First-principles data

As measured, CdSe (P63mc) has a volume of 28.05 Å³/atom (diffraction). With DFT-PBEsol, we obtain for CdSe (cadmium selenide) (Fm-3m, No. 225) a V/N of 22.4 Å³/atom.
In experiments on unstrained LaP (Fm-3m), the volume is 27.34 Å³/atom (diffraction). Calculations on rock salt LaP (+0.75% [001] uniaxial strain) with DFT-PBEsol yield a V/N of 26.9 Å³/atom.
Measurements on NiAl (Pm-3m) find a volume of 11.96 Å³/atom (diffraction). With DFT-PBEsol, we obtain for NiAl intermetallic (P-6m2, No. 187) a V/N of 12.2 Å³/atom.
In experiments on unstrained Pt3In (Pm-3m), the volume is 15.86 Å³/atom (diffraction). With DFT (LDA), we obtain for L12 Pt3In (Pm-3m, No. 221) ((001) in-plane biaxial strain of -1%) a V/N of 15.4 Å³/atom.
When unstrained KTaO3 (Pm-3m) is measured, the volume is 12.69 Å³/atom (298 K, diffraction). Calculations on cubic KTaO3 ((001) in-plane biaxial strain of +1.2%) with DFT (r2SCAN) yield a V/N of 13.0 Å³/atom.
Measurements on Zr2Si (I4/mcm) find a volume of 19.39 Å³/atom (diffraction). With DFT-PBE, we obtain for Zr2Si (I4/mcm) a V/N of 19.4 Å³/atom.
With GFN1-xTB (tight binding), we obtain for SnSi3 (P3m1) (-0.8% biaxial strain in the (0001) plane) a V/N of 23.9 Å³/atom.
Calculations on TaMo2 intermetallic (P-3m1, No. 164) with PET-OMat-S (machine-learned potential) yield a V/N of 16.5 Å³/atom.
In experiments on MgS (Fm-3m), the volume is 17.61 Å³/atom (diffraction). With PBEsol+D3, we obtain for niningerite (MgS) a V/N of 17.4 Å³/atom.
Experiment gives CuAlO2 (R-3m) at ambient pressure a volume of 10.04 Å³/atom (diffraction). With PET-OMAD-S (machine-learned potential), we obtain for delafossite CuAlO2 (R-3m, No. 166) (6 GPa) a V/N of 9.6 Å³/atom.
Experimentally, V3Ge (Pm-3n) has a volume of 13.69 Å³/atom (diffraction). With DFT (LDA), we obtain for A15 V3Ge (Pm-3n) a V/N of 12.6 Å³/atom.
Calculations on GeSi7 (P3m1) with DFT-PBEsol yield a V/N of 20.3 Å³/atom.
Experiment gives unstrained RuO2 (P42/mnm) a volume of 10.45 Å³/atom (diffraction). With DFT (LDA), we obtain for rutile-type RuO2 ((001) in-plane biaxial strain of +2%) a V/N of 10.3 Å³/atom.
In experiments on CaO (Fm-3m) at ambient pressure, the volume is 13.91 Å³/atom (diffraction). With PET-OMAD-S (machine-learned potential), we obtain for rock-salt CaO (Fm-3m) (at 16 GPa) a V/N of 12.1 Å³/atom.
In the lab, unstrained Y2C (R-3m) shows a volume of 22.71 Å³/atom (diffraction). With PET-OMat-S (machine-learned potential), we obtain for Y2C (yttrium carbide) (R-3m, No. 166) ((0001) in-plane biaxial strain of +4.5%) a V/N of 24.4 Å³/atom.
With DFT (r2SCAN), we obtain for NiRu intermetallic (P4/mmm, No. 123) a V/N of 12.0 Å³/atom.
Experimentally, LiAg (Pm-3m) has a volume of 15.90 Å³/atom (diffraction). With DFT-PBE, we obtain for LiAg (P4/mmm) a V/N of 16.1 Å³/atom.
With PET-OMAD-S (machine-learned potential), we obtain for NbCu intermetallic (P6_3/mmc, No. 194) a V/N of 16.1 Å³/atom.
With PET-OMAD-S (machine-learned potential), we obtain for CuIr intermetallic (P4/mmm, No. 123) a V/N of 12.9 Å³/atom.
With PET-OMAD-S (machine-learned potential), we obtain for Y3ZrB8 (yttrium zirconium boride) (P6/mmm, No. 191) a V/N of 11.3 Å³/atom.
Calculations on Al2NP (R3m, No. 160) ((0001) in-plane biaxial strain of -1.6%) with PBE+D3(BJ) yield a V/N of 14.5 Å³/atom.
With PET-OMAD-S (machine-learned potential), we obtain for TaReMoP3 (tantalum rhenium molybdenum phosphide) (P-6, No. 174) a V/N of 14.4 Å³/atom.
As measured, PbTe (Fm-3m) has a volume of 33.61 Å³/atom (298 K, diffraction). With DFT (r2SCAN), we obtain for altaite (PbTe) a V/N of 34.7 Å³/atom.
Calculations on AuCuIn intermetallic (F-43m, No. 216) with DFT-PBEsol yield a V/N of 19.6 Å³/atom.
Measurements on unstrained Na2Te (Fm-3m) find a volume of 32.42 Å³/atom (diffraction). With WC, we obtain for Na2Te (Fm-3m) (-2.4% biaxial strain in the (001) plane) a V/N of 31.2 Å³/atom.
Measurements on unstrained Au2S (Pn-3m) find a volume of 21.09 Å³/atom (diffraction). Calculations on Au2S (Pn-3m) (+1% biaxial strain in the (001) plane) with MACE-MPA-0 (machine-learned potential) yield a V/N of 25.1 Å³/atom.
When YGa2 (P6/mmm) at ambient pressure is measured, the volume is 21.10 Å³/atom (diffraction). With r²SCAN+SOC, we obtain for YGa2 intermetallic (P6/mmm, No. 191) (1 GPa) a V/N of 20.6 Å³/atom.
Measurements on unstrained NbB (Cmcm) find a volume of 11.39 Å³/atom (diffraction). With DFT-PBEsol, we obtain for CrB-type NbB (-1% [010] uniaxial strain) a V/N of 11.2 Å³/atom.
With DFT-PBEsol, we obtain for La2Se2S (P-3m1, No. 164) (remark: doubtful: it relaxed to a cell whose proportions differ from the given one's by over 8%) a V/N of 27.2 Å³/atom.
Calculations on CsCl-type TaW (superlattice, 1/1 stacking) with DFT-PBEsol yield a V/N of 16.5 Å³/atom.
Experiment gives PbS (Fm-3m) a volume of 25.86 Å³/atom (120 K, diffraction). With DFT-PBE, we obtain for galena (PbS) a V/N of 27.0 Å³/atom.
As measured, AuIn2 (Fm-3m) at ambient pressure has a volume of 22.91 Å³/atom (diffraction). With DFT-PBEsol, we obtain for AuIn2 intermetallic (Fm-3m, No. 225) (4 GPa) a V/N of 22.1 Å³/atom.